First-principles data

Q: What does BEEF-vdW give for orthoferrite SmFeO$_{3}$?
A: The volume is 12.0 Å³ per atom.
When it is measured, the volume is 11.64 Å³/atom (296 K, diffraction).

Q: What does HSEsol give for HgCr$_{2}$S$_{4}$ (Fd$\bar{3}$m)?
A: The volume is 18.8 Å³ per atom.

Q: What does revPBE+D3 give for rhombohedral BiI$_{3}$ (R$\bar{3}$)?
A: The lattice constant a is 7.457 Å and the lattice constant c is 20.425 Å.
As measured, it has a = 7.52, c = 20.7 Å.

Task: estimate the HSE06 result for CdCl2-type NiI$_{2}$ (r2SCAN+D3 geometry) (remark: on the structure from r²SCAN+D3).
Answer: electronic permittivity 5.60